Calculated properties

Compound	Symmetry	System	Method	Result	experiment
Tl₂VF₆	C2/m	-	DFT-HSE06	calculated minimum direct energy gap 3.12 eV; calculated band gap including spin-orbit coupling 3.05 eV	-
RaVSeS2	Amm2	-	r²SCAN+rVV10	enthalpy of formation -1.58 eV/atom	-
Rb₄Cu₂BiAs	Amm2	-	r²SCAN+rVV10	energy above the convex hull 35 meV per atom; energy of cohesion 2.50 eV/atom; density 4.66 g/cm^3; energy of formation including the spin-orbit interaction -0.344 eV/atom	-
Ca₆Cu₂Ga	Immm	-	DFT-r2SCAN	worst-axis resistivity scaling figure of merit ρ_0 × λ 47.0 ×10⁻¹⁶ Ω m²	-
KTa3O6(TeO3)2	Pbcm	-	r²SCAN shifted to the HSE06 gap	refractive index at 589 nm for light polarized along a 2.14; refractive index n_b at 589 nm 2.02; real part of the refractive index for E ∥ c at 589 nm 2.13	-
MgAgAu₆	P6̄m2	-	DFT-r2SCAN	Bader volume averaged over Mg sites 5.7 Å3; Bader volume averaged over Ag sites 15.0 Å3; Bader volume averaged over Au sites 19.8 Å3	-
NbSb	P2₁3	-	DFT-r2SCAN	cell volume per atom 20.1 Å³ per atom	-
Ca₂IrSi₂	C2/m	193Ir nuclear gamma resonance (NGR) spectrum	DFT-r2SCAN	Ir isomer shift δ (vs. Ir metal) 0.31 mm/s	-
Ir₂AgGa₂	P4/mbm	-	DFT-r2SCAN	worst-axis resistivity scaling figure of merit ρ_0 × λ 16.1 ×10⁻¹⁶ Ω m²	-
V2Pd8Sb	C2/m	-	DFT-r2SCAN	number of electrons in occupied 3d states per V atom 3.7; mean energy of the filled vanadium 3d states measured from the Fermi level -1.82 eV; number of electrons in occupied 4d states per Pd atom 9.3; mean energy of the filled palladium 4d states measured from the Fermi level -3.11 eV; number of electrons in occupied 5s states per Sb atom 1.6; mean energy of the filled antimony 5s states measured from the Fermi level -10.10 eV	-
MnAs₃	Pnma	-	DFT-r2SCAN	magnetic moment per atom 0.90 μB/atom	-
C₁₀H₁₆Cl₂N₄O₈	P1̄	-	r²SCAN+rVV10	cell volume per atom 9.2 Å³ per atom	volume 10.02 Å³/atom (291 K, diffraction)
C₆H₅N₃O	P2₁/c	-	r²SCAN+rVV10	cell volume per atom 9.5 Å³ per atom	volume 9.89 Å³/atom (100 K, diffraction)
ScRhSn	P-62m	-	DFT-r2SCAN	Sc 3d PDOS at E_F (states/eV/Sc atom) 0.49; Rh 4d PDOS at E_F (states/eV/Rh atom) 0.52; Sn 5s PDOS at E_F (states/eV/Sn atom) 0.015; Sn 5p PDOS at E_F (states/eV/Sn atom) 0.44	-
CsGeSbTe₃	P2₁/m	-	r²SCAN+rVV10	E(VB) − E(VB−1) 0.27 eV	-
YCuAl3	I4mm	-	DFT-r2SCAN	average interband ε₂ between 800 and 2500 nm 36	-
YScAuIn	F4̄3m	-	DFT-r2SCAN	Bader volume averaged over Y sites 16.0 Å3; Bader volume averaged over Sc sites 12.9 Å3; Bader volume averaged over Au sites 31.9 Å3; Bader volume averaged over In sites 31.2 Å3	-
Cs5PS4Cl2	Amm2	-	r²SCAN+rVV10 shifted to the HSE06 gap	photon energy at which the direct absorption coefficient reaches 1 μm⁻¹ 4.34 eV; calculated blueshift of the absorption onset from the bandgap 0.52 eV; photon energy at which the direct absorption coefficient reaches 10 μm⁻¹ 5.05 eV; α at 589 nm (direct transitions only) 0.00 per μm; theoretical maximum power conversion efficiency of a 0.5 μm thick solar cell from direct absorption 0.0 %	-
Mg2ZnTeO6	R3	-	DFT-r2SCAN	compression modulus 147 GPa	-
WCrPt₆	P4/mmm	-	DFT-r2SCAN	shortest Pt–Pt distance 2.74 Å; minimum W–Pt interatomic distance 2.74 Å; minimum Cr–Pt interatomic distance 2.78 Å	-
U₃F₁₂·H₂O	Cm	-	r²SCAN+U	energy separation to the next valence band of the same spin 0.00 eV; absolute VBM↑–VBM↓ separation 2.09 eV	-
LiU2O6	Pnn2	-	DFT-HSE06	calculated VBM–CBM gap 2.95 eV	-
LaN₂	C2/c	-	DFT-r2SCAN	average Bader charge of La 1.83 e; average Bader charge of N -0.91 e	-
Sr8In2Al	Immm	-	DFT-r2SCAN	R at λ = 450 nm 46 %; R at λ = 550 nm 52 %; R at λ = 633 nm 53 %; R at λ = 650 nm 54 %	-